DFT results

1. CrRb3Se4 (space group Pnma): HSE06 computed smallest direct gap 0.84 eV
2. Y2LiKGe2S6 (space group P2_1/m): r2SCAN+rVV10 shear modulus of elasticity 19 GPa, Young's modulus E 47 GPa
3. Pd17Ca3Sr4 (space group P-43m): r2SCAN formation energy -0.6 eV atom⁻¹
4. ZrAs2 (space group P-3m1): r2SCAN atomic volume 23 Å³/atom [experiment: ZrAs2 (Pnma): volume = 18.87 Å³/atom (diffraction)]